Computed values

compound, space group, case, method, E_vac − EF [eV], experiment
Cu, Fm-3m, "(001) surface plane, thickness t = 5.5 Å", PBEsol+D3(BJ), 4.38, "work function = 4.6 eV (single crystal, (001) face)"
NbW2S6 (niobium tungsten sulfide), -, 2D sheet, GGA-PBEsol, 5.81, -
V3Ta2CN4, I4/mmm, "(110) surface plane, thickness t = 6.3 Å", r²SCAN, 3.20, -
δ′-NbN, P63/mmc, "(10-10) surface plane, thickness t = 7.7 Å", rVV10, 3.94, NbN (phase not stated): work function = 3.92 eV
D022 Al3V, I4/mmm, "(100) surface plane, thickness t = 3.8 Å", GGA-PBE, 4.38, -
NbTa2Ge3Si3, C2, "(001) surface plane, thickness t = 13.3 Å", GGA-PBEsol, 4.48, -
bcc Fe, -, "(111) surface plane, thickness t = 4.9 Å", GGA-PBE, 3.98, "work function = 4.81 eV (bcc, single crystal, (111) face, photoemission)"
1T-TaS2, -, "2D sheet, 4-layer stack", PBE+D3(BJ), 5.09, TaS2 (P-3m1): work function = 5.2 eV
AuCuSn2 intermetallic, P-3m1, "(11-20) surface plane, thickness t = 8.5 Å", GGA-PBEsol, 4.58, -
RuIrO4 (ruthenium iridium oxide), Cmmm, "(010) surface plane, thickness t = 9.5 Å", LDA, 6.00, -
TiNiAl4, Amm2, "(010) surface, 3.9 Å film", rSCAN, 4.38, -
Sc2InN3 (scandium indium nitride), C2/m, "(100) surface plane, thickness t = 14.4 Å", GGA-PBE, 3.99, -